Calculated properties

compound	symmetry	case	measured	method	remark	result
RbVN2	Fd-3m	-	-	GGA-PBEsol	-	average volume per atom 17.4 Å³/atom
C18H10Cl2O2S2	P-1	0.5 GPa	-	rVV10	doubtful	electron band mass 4.84 mₑ
Mg2AuInS4	I-42m	+2% biaxial strain parallel to (001)	-	PBE0-1/3	-	calculated band-gap energy 3.45 eV
CdAg3	P6_3/mmc	(0001) biaxial strain, ε_∥ = +1.5%, ε_⊥ = 0	-	HSE06 hybrid DFT	-	mean density of states in a window of roughly ±0.2 eV centred on E_F 0.204 states/eV per atom
BaSrP2F10	Imm2	-	-	r2SCAN meta-GGA	-	electron band mass 1.71 mₑ
InBi	P4/mmm	2 GPa	-	HSE06 hybrid DFT	-	mean density of states in a window of roughly ±0.2 eV centred on E_F 0.484 states/eV per atom
SnCl2F	I4/mmm	at 4 GPa	-	MVS	-	electron band mass 0.28 mₑ
C8H5ClN4	P-1	-	volume = 11.48 Å³/atom (187 K, diffraction)	r2SCAN+D3(BJ)	-	average volume per atom 11.0 Å³/atom
SrMg2P2O8	P-3	-	-	AM05	-	average volume per atom 14.5 Å³/atom
Fe2Pt2Ni3	Cmmm	+0.5% strain applied along the [100] axis	-	EAM (force field)	-	average volume per atom 11.8 Å³/atom
K2PdF3Br	Amm2	-	-	B1WC	-	calculated band-gap energy 2.49 eV
Sr2IrPtGa4	Amm2	+1.5% biaxial strain parallel to (001)	-	r2SCAN meta-GGA	-	longest Ir–neighbour distance in the first coordination sphere 2.584 angstrom; strain perpendicular to the (001) plane -1.173 %
Co3NiAl2	Cm	+0.8% biaxial strain parallel to (100)	-	HSEsol	-	total magnetic moment per atom 0.97 μB per atom
La2NiO4	I4/mmm	shear strain of +5.4% between the [100] and [001] directions	-	HSE06 hybrid DFT	not the ground state	total magnetic moment per atom 0.29 μB per atom
Y2Ni3MnGe4	P-4m2	-0.8% biaxial strain parallel to (001)	-	PBEsol+DMFT	-	calculated band-gap energy 0.00 eV
TiCuPd	P6/mmm	constrained to the TiCuAu lattice	-	GGA-PBEsol	-	mean density of states in a window of roughly ±0.4 eV centred on E_F 1.044 states/eV per atom
TiCuSiP	P4/nmm	-	-	MACE-MPA-0 (machine-learned potential)	-	Voigt–Reuss–Hill shear modulus 77.37 GPa; polycrystalline Young's modulus (Hill) 191.0 GPa; C11 206.3 GPa; C12 87.22 GPa; C13 66.98 GPa; C33 222.3 GPa
Pd9Ni2Se	P4/mmm	-	-	r2SCAN meta-GGA	doubtful	total magnetic moment per atom 0.40 μB per atom
V2GaC MAX phase	-	-1% biaxial strain parallel to (0001)	-	CHGNet 0.3.0 (machine-learned potential)	-	strain-induced change in total energy 1.097 meV atom⁻¹; mean in-plane normal stress in the tension-positive convention -1.690 GPa
WMoIrCu	Pmm2	-1% strain applied along the [010] axis	-	PET-OMat-S (machine-learned potential)	-	average volume per atom 14.5 Å³/atom
K2MgGeS4	I-42m	-	-	TASK	-	electron band mass 0.89 mₑ
NbV2CrN4	Cmmm	-	-	HSE06 hybrid DFT	doubtful	calculated band-gap energy 0.00 eV
Fr3RbCu4	Pmmm	on the lattice of Fr3RbAu4	-	GGA-PBEsol	-	Voigt–Reuss–Hill shear modulus 6.74 GPa; polycrystalline Young's modulus (Hill) 16.62 GPa; polycrystalline Poisson's ratio ν (Hill average) 0.232; longitudinal wave speed c_L in a polycrystal 1.831 km s⁻¹; polycrystalline shear wave velocity 1.081 km s⁻¹; elastic-constant Debye temperature T_D 107.7 K
HgMn3Se3Te	P3m1	ferromagnetic	-	r2SCAN meta-GGA	-	a-axis length 4.323 angstrom; c 13.89 angstrom; crystal density 5.394 g/cc; mean nearest-neighbour distance 2.612 angstrom
TlHBr2	I4/mcm	+4.5% shear strain between [110] and [001]	-	HSEsol	-	calculated E_g^dir 3.309 eV; hole conductivity effective mass (directional harmonic mean) 0.599 mₑ
Mg2Ir4InGe3	P-4m2	-	-	HSE06 hybrid DFT	doubtful	mean density of states in a window of roughly ±0.2 eV centred on E_F 0.232 states/eV per atom
Mn3FeNi4	P4/mmm	-	-	PET-OMat-S (machine-learned potential)	-	bulk modulus B_0 145 GPa
Mn2Ag5Ga	Pbam	-	-	r2SCAN+rVV10	not the ground state	formation energy per atom 0.03 eV/atom
C26H12S8	P-1	-	-	TM	-	calculated band-gap energy 1.50 eV
Pt4Cd3Al	I4/mmm	constrained to the Pt4Zn3Al lattice	-	SevenNet-0 (machine-learned potential)	-	C44 102.3 GPa; polycrystalline Poisson's ratio ν (Hill average) 0.408; longitudinal wave speed c_L in a polycrystal 4.663 km s⁻¹; polycrystalline shear wave velocity 1.842 km s⁻¹; elastic-constant Debye temperature T_D 253.2 K
Sc6Pd2Ga3Sn	I4mm	-	-	r2SCAN meta-GGA	-	average volume per atom 19.2 Å³/atom
MgScAg2	P4/mmm	constrained to the MgYAg2 lattice	-	PET-OMat-S (machine-learned potential)	-	C44 25.75 GPa; polycrystalline Poisson's ratio ν (Hill average) 0.306; longitudinal wave speed c_L in a polycrystal 3.514 km s⁻¹; polycrystalline shear wave velocity 1.857 km s⁻¹; elastic-constant Debye temperature T_D 222.2 K